| formula | symmetry | case | method | remark | average volume per atom [Å³ per atom] | experiment |
|---|---|---|---|---|---|---|
| BaVAsO6 | P312 | - | PET-MAD-S 1.6+D3(BJ) (machine-learned potential) | - | 13.6 | - |
| Ca2CuO3 | Immm, No. 71 | 5 GPa | WC | - | 11.9 | Ca2CuO3 (Immm) at ambient pressure: volume 12.56 Å³/atom (diffraction) |
| CoNi2Zn | P4/mmm, No. 123 | - | r2SCAN+rVV10 | doubtful: it relaxed to a cell whose proportions differ from the given one's by over 8% | 11.2 | - |
| ordered FeS0.5Te0.125Se0.375 | I4mm, No. 107 | uniaxial [100] strain of +2.4% | rev-vdW-DF2 | - | 17.6 | - |
| TaHf2C2 | R-3m, No. 166 | - | r2SCAN | - | 14.1 | - |
| TaIr3Al2 | P4/mmm, No. 123 | - | HSE12s+SOC | - | 14.0 | - |
| Co2Ti3Ge4 | C2/m, No. 12 | - | PET-OMat-S (machine-learned potential) | - | 14.9 | - |
| UGe3 | Pm-3m, No. 221 | - | MACE-MPA-0 (machine-learned potential) | - | 19.0 | volume 18.60 Å³/atom (diffraction) |
| ZrAgGa | P6_3/mmc, No. 194 | - | optB88-vdW | - | 18.4 | - |
| Sn2Ge3Se5 | Immm | -3% biaxial strain in the (001) plane | r2SCAN | - | 23.2 | - |
| V6Cr2Mo3In | Immm | at 9 GPa | PBEsol | - | 13.2 | - |
| Mo3Mn2 | P4/mmm, No. 123 | - | PBEsol | - | 13.5 | - |
| CO2 | Pbcn | at 4 GPa | PET-OMAD-S+D3(BJ) (machine-learned potential) | - | 11.4 | CO2 (Pa-3) at ambient pressure: volume 14.82 Å³/atom (150 K, diffraction) |
| Pb2SnCdTe4 | R-3m, No. 166 | - | PBEsol | - | 31.1 | - |
| Ga7N2As3Sb2 | R3m, No. 160 | 2 GPa | r2SCAN | - | 20.5 | - |
| ordered Si0.5Ge0.375Sn0.125 | Amm2, No. 38 | 2 GPa | PET-MAD-S 1.6 (machine-learned potential) | - | 22.2 | - |
| La2GaTe | R-3m | - | HSE06 | - | 32.6 | - |
| W4Te7S | Pm | +1.5% biaxial strain in the (001) plane | r2SCAN+D3(BJ) | - | 25.5 | - |
| Nb2Si2CGe3 | Cmm2, No. 35 | - | PET-MAD-S 1.6 (machine-learned potential) | - | 17.5 | - |
| 4Hb-TaS2 | P6_3/mmc, No. 194 | uniaxial [1-100] strain of -3% | r2SCAN+D3(BJ) | - | 18.9 | unstrained TaS2 (Fmm2): volume 35.06 Å³/atom (diffraction) |
| PtCu5Al4 | P3m1, No. 156 | (0001)-plane biaxial strain: -2.4% | EAM (force field) | - | 13.6 | - |
| Mn2C | Pnnm, No. 58 | - | r2SCAN | - | 10.6 | - |
| LuTaO4 | I41/a | - | PET-OMat-S (machine-learned potential) | - | 12.0 | LuTaO4 (P2/c): volume 11.92 Å³/atom (diffraction) |
| SbGaO2S | P4mm | - | LDA | - | 15.2 | - |
| LiCuAlGaSe4 | Ama2, No. 40 | - | PET-OMAD-S (machine-learned potential) | - | 21.8 | - |
| Al5NAs2P2 | R3m, No. 160 | - | HSE06 | - | 19.2 | - |
| LiLuNiPb | F-43m, No. 216 | (001)-plane biaxial strain: +0.5% | MS2 | - | 16.9 | - |
| Cu2HgSiSe4 | I-42m, No. 121 | - | WC | - | 22.3 | - |
| ordered AgSn0.5Ge0.5SiP3 | P1, No. 1 | P1 chemical order, 57% hetero-pairs | PET-MAD-S 1.6 (machine-learned potential) | - | 21.0 | - |
| CdBe2HgTe4 | I-42m | - | r2SCAN | - | 28.5 | - |
| Sr2Ag2PtO2Se2 | I4/mmm, No. 139 | - | r2SCAN | - | 19.2 | - |
| Ir7Zn | Fm-3m, No. 225 | - | GFN1-xTB (tight binding) | - | 14.9 | - |